First-principles data

## CsCl-type YZn
PBE results
cell volume per atom: 23 Å³ per atom
experiment: volume = 22.90 Å³/atom (diffraction)

## orthorhombic Ba<sub>2</sub>In<sub>2</sub>O<sub>5</sub> (Ima2)
PBEsol results
maximum first-shell In–neighbour separation r<sub>max</sub>: 2.302 Å

## tetragonal Ca<sub>2</sub>TiSnO<sub>6</sub> (P4/mmm)
PBEsol results
calculated min. direct gap: 2.475 eV

## trigonal Bi<sub>3</sub>As<sub>3</sub>Te<sub>4</sub>Se<sub>2</sub> (P3m1)
PBE+D3(BJ) results
calculated band-gap energy: 0.2 eV

## CaF2-type NiSi<sub>2</sub>, [001] axis strained uniaxially by -2.4%
LDA (VWN) results
density of states within about 0.2 eV of the Fermi energy: 0.289 states/eV per atom
Fermi-surface average of v<sub>F</sub>: 6.595 10⁵ m/s

## orthorhombic ordered Sn<sub>0.5</sub>Si<sub>0.5</sub>HfO<sub>4</sub> (Immm), cell parameters taken from SnGe<sub>2</sub>SiO<sub>8</sub>
PBEsol results
average nearest-neighbor distance ⟨d<sub>NN</sub>⟩: 1.823 Å
mean Hf-site bond distance (CN = 6): 1.982 Å

## monoclinic ordered Cs<sub>0.5</sub>Na<sub>1.5</sub>Se<sub>3</sub> (Cm)
PBEsol results
theoretical density: 4.113 g cm⁻³
average nearest-neighbor distance ⟨d<sub>NN</sub>⟩: 2.681 Å
a-axis lattice constant: 9.873 Å
b-axis lattice constant: 7.382 Å
unit-cell parameter c: 7.633 Å
cell angle beta (conventional cell): 101.3 degrees

## cubic Mn<sub>3</sub>Ge (Pm-3m)
PBE+rVV10L results
density of states within about 0.2 eV of the Fermi energy: 1.082 states/eV per atom
Fermi-surface average of v<sub>F</sub>: 1.942 10⁵ m/s
spin polarisation near the Fermi level: 57.95 %

## trigonal ZrTaWN<sub>3</sub> (P3m1), under 5 GPa
r2SCAN results
a-axis lattice constant: 3.123 Å
unit-cell parameter c: 7.639 Å
theoretical density: 12.82 g cm⁻³
average nearest-neighbor distance ⟨d<sub>NN</sub>⟩: 2.180 Å
shortest W nearest-neighbour distance: 2.146 Å
maximum first-shell W–neighbour separation r<sub>max</sub>: 2.217 Å

## trigonal PbVNAs (P3m1)
r2SCAN results
total magnetic moment per atom: 0.3 μB/atom

## orthorhombic TiMo<sub>2</sub> (Fmmm)
PBEsol results
cell volume per atom: 15 Å³ per atom

## ilmenite-type MgGeO<sub>3</sub>
r2SCAN results
average electron effective mass: 0.36 mₑ

## AuSbPBr (P3m1)
PBE+D3(BJ) results
density of states within about 0.2 eV of the Fermi energy: 0.382 states/eV per atom

## rock-salt NaI, +0.5% (111) biaxial strain
AM05 results
hole effective mass (harmonic mean over directions): 0.808 mₑ
strain-induced change in total energy: -0.017 meV per atom
average of the two in-plane principal stresses (tension taken as positive): 0.121 GPa

## rhombohedral ordered NiHf<sub>0.5</sub>Ti<sub>0.5</sub>O<sub>3</sub> (R3), +1.6% (0001) biaxial strain
PBEsol results
cell volume per atom: 11 Å³ per atom

## hexagonal AlNbC<sub>2</sub> (P6<sub>3</sub>mc)
r2SCAN results
average electron effective mass: 0.34 mₑ

## orthorhombic TaV<sub>2</sub>W<sub>3</sub> (Cmmm)
PBE results
density of states within about 0.2 eV of the Fermi energy: 0.782 states/eV per atom

## CuPt-ordered Ga<sub>0.5</sub>Al<sub>0.5</sub>As
GFN1-xTB (tight binding) results
lowest Γ-point phonon frequency excluding acoustic modes (imaginary reported as negative): 44.18 cm⁻¹

## tetragonal ordered In<sub>0.25</sub>Ga<sub>0.25</sub>Al<sub>0.5</sub>N (P-42m), [110], [001] shear strain component = +6.75%
PBEsol results
static relative permittivity: 10

## orthorhombic Ni<sub>2</sub>SnP (Pnma)
PBE results
cell volume per atom: 15 Å³ per atom

## monoclinic Fe<sub>2</sub>CoPdNi<sub>4</sub> (C2/m), [010] axis strained uniaxially by +0.75%
PBE results
cell volume per atom: 12 Å³ per atom

## rhombohedral Fe<sub>4</sub>Pt (R-3m), cell parameters taken from Fe<sub>4</sub>Co
r2SCAN results
density of states within about 0.2 eV of the Fermi energy: 0.508 states/eV per atom
spin polarisation near the Fermi level: -49.32 %
maximum spin magnetic moment on a single atom: 2.823 Bohr magnetons

## Ti2NbCN2 (P-3m1)
r2SCAN results
remark: doubtful: the k-mesh, or the interpolation on it, may be too coarse
density of states within about 0.2 eV of the Fermi energy: 0.345 states/eV per atom

## BP, isolated sheet
PBEsol results
electron affinity: 4.3 eV